Simulation summary

[MS1] SnGePb4 [P-3m1]: V/N = 37.0 Å³/atom
[DFT-PBEsol] orthorhombic CuCoSnSe4 [Imma, #74], +3% biaxial strain in the (001) plane: V/N = 20.9 Å³/atom
[DFT (r2SCAN)] tetragonal Pt2SSe [P-4m2, #115]: V/N = 20.1 Å³/atom
[AM05] MnCoPtNi [Pmmm]: V/N = 11.8 Å³/atom
[MACE-MPA-0 (machine-learned potential)] trigonal Sn3Ge3Se5Te [P3m1, #156]: V/N = 26.7 Å³/atom
[SOGGA] rhombohedral Cu6Sn [R-3m, #166], +2.25% biaxial strain in the (10-10) plane: V/N = 12.8 Å³/atom
[rev-vdW-DF2] HfNbVTe6 [P3m1]: V/N = 26.9 Å³/atom
[optB88-vdW] CsRbAgBi [Ama2]: V/N = 41.1 Å³/atom
[PET-MAD-S 1.6 (machine-learned potential)] trigonal CaCd2P2 [P-3m1, #164]: V/N = 22.4 Å³/atom [measured: volume 22.28 Å³/atom (diffraction)]
[DFT-PBEsol] orthorhombic La2Pt2SiGe3 [Amm2, #38], +1.5% uniaxial strain along [001]: V/N = 20.4 Å³/atom
[rev-vdW-DF2] tetragonal CuSn3O4 [P4mm, #99]: V/N = 16.8 Å³/atom
[HISS] orthorhombic Nb11W [Immm, #71]: V/N = 17.7 Å³/atom
[r2SCAN+D3(BJ)] monoclinic C20H12I2N4O4 [Cc, #9]: V/N = 11.5 Å³/atom
[MACE-MPA-0 (machine-learned potential)] monoclinic Zr4N5 [C2/m, #12]: V/N = 13.3 Å³/atom
[PET-OMAD-S (machine-learned potential)] Mo3Ir2 [P4/mmm]: V/N = 14.8 Å³/atom
[SevenNet-0 (machine-learned potential)] hexagonal TiVIr6 [P-6m2, #187]: V/N = 14.4 Å³/atom
[DFT-PBEsol] GaAl3SbPAs2 [Imm2], Imm2 order with 50% unlike pairs: V/N = 23.6 Å³/atom
[DFT-PBEsol] tetragonal SrTiO3 [I4/mcm], -0.75% biaxial strain in the (110) plane: V/N = 11.7 Å³/atom [measured: unstrained SrTiO3 (I4/mcm): volume 11.84 Å³/atom (diffraction)]
[DFT (LDA)] hexagonal Sr2NiCuAs2 [P-6m2, #187]: V/N = 20.5 Å³/atom
[hybrid DFT (HSE06)] rhombohedral Sn3HgZn3S7 [R3m, #160]: V/N = 26.5 Å³/atom
[DFT (r2SCAN)] orthorhombic Pt5IrGe3 [Amm2, #38]: V/N = 15.4 Å³/atom
[DFT-PBEsol] tetragonal W4Ni [I4/m, #87], -3% biaxial strain in the (001) plane: V/N = 14.6 Å³/atom
[PET-OMAD-S (machine-learned potential)] monoclinic Cd2TaN3 [C2/m, #12], +1.6% uniaxial strain along [100]: V/N = 12.4 Å³/atom
[vdW-DF-cx] hexagonal MgNi2Al [P6_3/mmc, #194]: V/N = 13.8 Å³/atom